Simulation summary

Calculations on Heusler MgPd2In (using the TiPd2In cell parameters) with r2SCAN meta-GGA (remark: without LO-TO splitting) yield a maximum zone-center phonon frequency (no LO-TO splitting) of 252 cm-1.

With PET-OMat-S (machine-learned potential), we obtain for tetragonal HfTaInAl (P4mm, #99) (remark: without LO-TO splitting) a maximum zone-center phonon frequency (no LO-TO splitting) of 322 cm-1.

Calculations on rhombohedral BeZn4S4Te (R3m, #160) with DFT (PBEsol) (remark: without LO-TO splitting) yield a maximum zone-center phonon frequency (no LO-TO splitting) of 586 cm-1.

Calculations on rhombohedral Ba2ScBiO6 (R-3, #148) (biaxial ε_∥ = +2%, (0001) plane) with HSE06 hybrid DFT (remark: without LO-TO splitting) yield a maximum zone-center phonon frequency (no LO-TO splitting) of 700 cm-1.

Calculations on monoclinic ordered SnS0.4Te0.6 (C2/m, #12) (using the Ge5S2Te3 cell parameters) with PET-OMat-S (machine-learned potential) (remark: without LO-TO splitting) yield a maximum zone-center phonon frequency (no LO-TO splitting) of 216 cm-1.

With HSE06 hybrid DFT, we obtain for monoclinic Sr2SnF8 (C2/m, #12) (remark: without LO-TO splitting) a maximum zone-center phonon frequency (no LO-TO splitting) of 612 cm-1.

Calculations on Co4Ti3Fe (Im-3m) (on the lattice of Co4Mn3Fe) with SevenNet-l3i5 (machine-learned potential) (remark: without LO-TO splitting) yield a maximum zone-center phonon frequency (no LO-TO splitting) of 307 cm-1.

Calculations on monoclinic Ga2BN2Sb (Cm, #8) with DFT (PBEsol) (remark: without LO-TO splitting) yield a maximum zone-center phonon frequency (no LO-TO splitting) of 1370 cm-1.

With DFT (PBEsol), we obtain for MoRh2Zn (I4/mmm) (remark: without LO-TO splitting) a maximum zone-center phonon frequency (no LO-TO splitting) of 221 cm-1.

Calculations on orthorhombic Ti3Ru (Immm, #71) (biaxial ε_∥ = +2%, (001) plane) with DFT (PBEsol) (remark: without LO-TO splitting) yield a maximum zone-center phonon frequency (no LO-TO splitting) of 269 cm-1.

With r2SCAN meta-GGA, we obtain for KGdTe2 (R-3m) (+1.6% uniaxial strain along [0001], other dimensions held) (remark: without LO-TO splitting) a maximum zone-center phonon frequency (no LO-TO splitting) of 147 cm-1.

Calculations on Co2Si (Fm-3m) (+2% biaxial strain in the (001) plane) with PET-OMat-S (machine-learned potential) (remark: without LO-TO splitting) yield a maximum zone-center phonon frequency (no LO-TO splitting) of 403 cm-1.

Calculations on Al7NP6 (I-4m2) (on the lattice of Ga7NP6) with DFT (PBEsol) (remark: without LO-TO splitting) yield a maximum zone-center phonon frequency (no LO-TO splitting) of 521 cm-1.

With r2SCAN meta-GGA, we obtain for tetragonal RbAg2H2F (I4/mmm, #139) (using the RbK2H2F cell parameters) (remark: without LO-TO splitting) a maximum zone-center phonon frequency (no LO-TO splitting) of 1647 cm-1.

Calculations on orthorhombic sulfuryl chloride (Fdd2, #43) (under 2 GPa pressure) with PET-OMat-S+D3(BJ) (machine-learned potential) (remark: without LO-TO splitting) yield a maximum zone-center phonon frequency (no LO-TO splitting) of 1345 cm-1.

With HSE06+D3, we obtain for orthorhombic PNO2F6 (Cmmm, #65) (remark: without LO-TO splitting) a maximum zone-center phonon frequency (no LO-TO splitting) of 2604 cm-1.

With GFN1-xTB (tight binding), we obtain for orthorhombic SnGe2 (Imm2, #44) (remark: without LO-TO splitting) a maximum zone-center phonon frequency (no LO-TO splitting) of 249 cm-1.

Calculations on hexagonal TiCoSi (P-62m, #189) (-1.2% uniaxial strain parallel to [11-20]) with r2SCAN meta-GGA (remark: without LO-TO splitting) yield a maximum zone-center phonon frequency (no LO-TO splitting) of 458 cm-1.

Calculations on marcasite iron(II) disulfide (under 2 GPa pressure) with r2SCAN meta-GGA (remark: without LO-TO splitting) yield a maximum zone-center phonon frequency (no LO-TO splitting) of 466 cm-1. As measured, FeS2 (Pnnm) at ambient pressure has a highest zone-centre phonon of 455 cm⁻¹ (Raman scattering).

With r2SCAN meta-GGA, we obtain for tetragonal Ag2Cu3Zn (P4/mmm, #123) (remark: without LO-TO splitting) a maximum zone-center phonon frequency (no LO-TO splitting) of 214 cm-1.

Calculations on orthorhombic ordered Sc0.25Ga0.25Al0.5N (Cmmm, #65) (biaxial ε_∥ = +1%, (100) plane) with DFT (PBEsol) (remark: without LO-TO splitting) yield a maximum zone-center phonon frequency (no LO-TO splitting) of 719 cm-1.

With DFT (PBEsol), we obtain for YInV2O8 (I-4) (remark: without LO-TO splitting) a maximum zone-center phonon frequency (no LO-TO splitting) of 820 cm-1.

With LC-ωPBE, we obtain for chalcopyrite CuAlSe2 (I-42d) (+2.25% uniaxial strain along [110], other dimensions held) (remark: without LO-TO splitting) a maximum zone-center phonon frequency (no LO-TO splitting) of 384 cm-1.

With DFT (PBEsol), we obtain for tetragonal ordered InP0.25As0.75 (I-42m, #121) (remark: without LO-TO splitting) a maximum zone-center phonon frequency (no LO-TO splitting) of 301 cm-1.

With SevenNet-0 (machine-learned potential), we obtain for Ba3NbSn2O9 (P-3m1) (remark: without LO-TO splitting) a maximum zone-center phonon frequency (no LO-TO splitting) of 515 cm-1.

Calculations on tetragonal MnRh2Al3 (P4/mmm, #123) (biaxial ε_∥ = +0.75%, (001) plane) with DFT (PBEsol) (remark: without LO-TO splitting) yield a maximum zone-center phonon frequency (no LO-TO splitting) of 405 cm-1.

With CHGNet 0.3.0+D3(BJ) (machine-learned potential), we obtain for monoclinic RbKZnSn (P21/m, #11) (remark: doubtful: it relaxed to a cell whose proportions differ from the given one's by over 8%; without LO-TO splitting) a maximum zone-center phonon frequency (no LO-TO splitting) of 171 cm-1.

With DFT-LDA, we obtain for trigonal ordered PbGe0.5Sn0.5 (P3m1, #156) (biaxial ε_∥ = -2.4%, (0001) plane) (remark: without LO-TO splitting) a maximum zone-center phonon frequency (no LO-TO splitting) of 200 cm-1.

With SevenNet-l3i5 (machine-learned potential), we obtain for VCo (Cmmm) (remark: doubtful: it relaxed to a cell whose proportions differ from the given one's by over 8%; without LO-TO splitting) a maximum zone-center phonon frequency (no LO-TO splitting) of 424 cm-1.

Calculations on monoclinic PtSBr2 (P21/m, #11) (biaxial ε_∥ = -2%, (100) plane) with rVV10 (remark: without LO-TO splitting) yield a maximum zone-center phonon frequency (no LO-TO splitting) of 369 cm-1.

Calculations on cubic antiperovskite Mg3NAs (under 2.5 GPa pressure) with DFT (PBEsol) (remark: without LO-TO splitting) yield a maximum zone-center phonon frequency (no LO-TO splitting) of 581 cm-1.

Calculations on cubic barium aluminum tantalate (Fm-3m, #225) with MACE-MPA-0+D3(BJ) (machine-learned potential) (remark: without LO-TO splitting) yield a maximum zone-center phonon frequency (no LO-TO splitting) of 762 cm-1.